First-principles data

[PBE+U] Mg2YNbO6 (space group #9) (remark: doubtful): mean electron mass = 4.45 m_e
[DFT (r2SCAN)] Ge7SeTe6 (space group #146): mean electron mass = 0.20 m_e
[DFT-PBE] Bi2ScAlO6 (space group #123), at a pressure of 6 GPa: mean electron mass = 0.17 m_e
[PBE+rVV10L] As2S3 (space group C2/m), on the lattice of As2Se3: mean electron mass = 0.20 m_e
[DFT-PBEsol] Na3AsSe3 (space group #161), using the Ag3AsSe3 cell parameters: mean electron mass = 0.91 m_e
[WC] SiO2 (space group #46), ε_biax = +0.8% in the (001) plane: mean electron mass = 0.61 m_e; vs measured: SiO2 (amorphous): electron mass = 0.5 m_e (film, tunnelling effective mass, thermally grown thin oxide, Fowler-Nordheim tunnelling)
[DFT (LDA)] rocksalt LiCl (space group #225), under biaxial strain of +2% in the (001) plane, other dimensions fixed: mean electron mass = 0.46 m_e
[DFT-PBE] LaLuO3 (space group #11): mean electron mass = 1.48 m_e
[r2SCAN+D3(BJ)] ordered CdSn0.5Si0.5O3 (space group #146), using the Mg2SnSiO6 cell parameters: mean electron mass = 0.31 m_e
[PBE+D3(BJ)] ordered WSe1.75S0.25 (space group #8), under +1.5% shear between [001] and [010] (remark: doubtful): mean electron mass = 0.45 m_e
[PBEsol+D3(BJ)] Cs2NaBiF6 (space group #225), using the Cs2CuBiF6 cell parameters: mean electron mass = 1.34 m_e
[DFT-PBE] ordered WSe0.75Te1.25 (space group #156), ε_biax = +1.6% in the (0001) plane: mean electron mass = 0.52 m_e
[DFT-PBE] In2GaAlO6 (space group Cm), +3% biaxial strain in the (001) plane: mean electron mass = 0.21 m_e
[DFT (LDA)] Al2TeSe (space group P63mc): mean electron mass = 0.41 m_e
[PBE+D3] RbKBrI (space group P4/mmm), +1.2% biaxial strain in the (001) plane: mean electron mass = 0.37 m_e
[DFT (LDA)] ordered Ba0.5Ca0.5F2 (space group #123), under biaxial strain of +3% in the (001) plane, other dimensions fixed: mean electron mass = 0.57 m_e
[LAK] ordered Hf0.5Zr0.5Cl4 (space group #3), ε_biax = +3% in the (001) plane (remark: doubtful): mean electron mass = 7.18 m_e
[DFT-PBEsol] HfSnO4 (space group #51): mean electron mass = 0.80 m_e
[PW91] tausonite (SrTiO3), at a pressure of 7.5 GPa: mean electron mass = 0.56 m_e; vs measured: SrTiO3 (Pm-3m): electron mass = 1.8 mₑ (roughly, a density-of-states mass, at light doping, below 9 K, from the electronic specific heat, on Nb-doped single crystals)
[r2SCAN+rVV10] PbHgTe2 (space group P3m1): mean electron mass = 0.29 m_e
[DFT-PBE] MgAl2HfO6 (space group #155): mean electron mass = 0.49 m_e
[PW91] LaYO3 (space group #156), ε_biax = -1.2% in the (0001) plane: mean electron mass = 1.10 m_e
[DFT (r2SCAN)] CaHfO3 (space group Pm-3m), on the lattice of CaTiO3: mean electron mass = 0.45 m_e
[DFT-PBE] GeO2 (space group P63/mmc): mean electron mass = 0.31 m_e